MgIn6WO12 in P-1; r2SCAN+U; ratio of bulk modulus to shear modulus 2.57; longitudinal speed of sound 5.87 km s⁻¹; vt 2.97 km s⁻¹; mean sound velocity vm 3.33 km s⁻¹; Debye temperature θD 426 K; minimal lattice thermal conductivity (k_min) 1.2 W/m·K
Sr2FeHfO6 in P4/mmm; r2SCAN+U (remark: metallic, and in good metals electrons carry most of the heat); ratio of bulk modulus to shear modulus 1.63; longitudinal speed of sound 6.80 km s⁻¹; vt 3.95 km s⁻¹; mean sound velocity vm 4.38 km s⁻¹; Debye temperature θD 558 K; minimal lattice thermal conductivity (k_min) 1.5 W/m·K
AgCuInGaTe4 in I-4; r2SCAN+rVV10; ratio of bulk modulus to shear modulus 2.59; longitudinal speed of sound 3.58 km s⁻¹; vt 1.81 km s⁻¹; mean sound velocity vm 2.03 km s⁻¹; Debye temperature θD 194 K; minimal lattice thermal conductivity (k_min) 0.41 W/m·K
Ir3AuBi8 in R-3; r2SCAN+rVV10 (remark: metallic, and in good metals electrons carry most of the heat); ratio of bulk modulus to shear modulus 3.50; longitudinal speed of sound 3.13 km s⁻¹; vt 1.43 km s⁻¹; mean sound velocity vm 1.61 km s⁻¹; Debye temperature θD 163 K; minimal lattice thermal conductivity (k_min) 0.39 W/m·K
Mg2Si5N8 in Cc; r2SCAN meta-GGA; ratio of bulk modulus to shear modulus 1.48; longitudinal speed of sound 10.3 km s⁻¹; vt 6.14 km s⁻¹; mean sound velocity vm 6.79 km s⁻¹; Debye temperature θD 904 K; minimal lattice thermal conductivity (k_min) 2.5 W/m·K
Na2Mg3(SO4)3(OH)2·4H2O in Cmc2_1; r2SCAN meta-GGA; ratio of bulk modulus to shear modulus 0.95; longitudinal speed of sound 4.13 km s⁻¹; vt 2.73 km s⁻¹; mean sound velocity vm 2.99 km s⁻¹; Debye temperature θD 411 K; minimal lattice thermal conductivity (k_min) 1.1 W/m·K
Ag3In2 in P-3m1; r2SCAN meta-GGA (remark: metallic, and in good metals electrons carry most of the heat); ratio of bulk modulus to shear modulus 3.45; longitudinal speed of sound 3.45 km s⁻¹; vt 1.58 km s⁻¹; mean sound velocity vm 1.78 km s⁻¹; Debye temperature θD 192 K; minimal lattice thermal conductivity (k_min) 0.48 W/m·K
Hf2CuAs in P2_1/m; r2SCAN meta-GGA (remark: metallic, and in good metals electrons carry most of the heat); ratio of bulk modulus to shear modulus 1.74; longitudinal speed of sound 4.78 km s⁻¹; vt 2.73 km s⁻¹; mean sound velocity vm 3.03 km s⁻¹; Debye temperature θD 349 K; minimal lattice thermal conductivity (k_min) 0.85 W/m·K
TiCrRh6 in P4/mmm; r2SCAN meta-GGA (remark: metallic, and in good metals electrons carry most of the heat); ratio of bulk modulus to shear modulus 1.72; longitudinal speed of sound 6.32 km s⁻¹; vt 3.62 km s⁻¹; mean sound velocity vm 4.02 km s⁻¹; Debye temperature θD 500 K; minimal lattice thermal conductivity (k_min) 1.3 W/m·K
Os4Al13 in C2/m; r2SCAN meta-GGA (remark: metallic, and in good metals electrons carry most of the heat); ratio of bulk modulus to shear modulus 1.80; longitudinal speed of sound 6.26 km s⁻¹; vt 3.54 km s⁻¹; mean sound velocity vm 3.93 km s⁻¹; Debye temperature θD 472 K; minimal lattice thermal conductivity (k_min) 1.2 W/m·K
CaIrO3 in R-3; r2SCAN meta-GGA (remark: metallic, and in good metals electrons carry most of the heat); ratio of bulk modulus to shear modulus 3.34; longitudinal speed of sound 5.37 km s⁻¹; vt 2.48 km s⁻¹; mean sound velocity vm 2.80 km s⁻¹; Debye temperature θD 358 K; minimal lattice thermal conductivity (k_min) 1.1 W/m·K [expt.: CaIrO3 (Cmcm): Debye temperature 433 K (polycrystal, calorimetric, Cp/T against T^2 below 14 K)]
UFe2Si2 in I4/mmm; r2SCAN meta-GGA (remark: metallic, and in good metals electrons carry most of the heat); ratio of bulk modulus to shear modulus 3.37; longitudinal speed of sound 4.47 km s⁻¹; vt 2.06 km s⁻¹; mean sound velocity vm 2.32 km s⁻¹; Debye temperature θD 277 K; minimal lattice thermal conductivity (k_min) 0.77 W/m·K
RbAl(NH2)4 in P4/n; r2SCAN+rVV10; ratio of bulk modulus to shear modulus 1.50; longitudinal speed of sound 4.09 km s⁻¹; vt 2.43 km s⁻¹; mean sound velocity vm 2.69 km s⁻¹; Debye temperature θD 378 K; minimal lattice thermal conductivity (k_min) 1.1 W/m·K
BaSn2F6 in C2/c; r2SCAN meta-GGA; ratio of bulk modulus to shear modulus 2.31; longitudinal speed of sound 2.87 km s⁻¹; vt 1.50 km s⁻¹; mean sound velocity vm 1.68 km s⁻¹; Debye temperature θD 190 K; minimal lattice thermal conductivity (k_min) 0.47 W/m·K
La3Ag3In8 in Immm; r2SCAN meta-GGA (remark: metallic, and in good metals electrons carry most of the heat); ratio of bulk modulus to shear modulus 1.87; longitudinal speed of sound 3.75 km s⁻¹; vt 2.09 km s⁻¹; mean sound velocity vm 2.33 km s⁻¹; Debye temperature θD 237 K; minimal lattice thermal conductivity (k_min) 0.52 W/m·K
Ba3Sr2Au4Zn2 in P-3m1; r2SCAN+rVV10 (remark: metallic, and in good metals electrons carry most of the heat); ratio of bulk modulus to shear modulus 3.35; longitudinal speed of sound 2.49 km s⁻¹; vt 1.15 km s⁻¹; mean sound velocity vm 1.29 km s⁻¹; Debye temperature θD 121 K; minimal lattice thermal conductivity (k_min) 0.26 W/m·K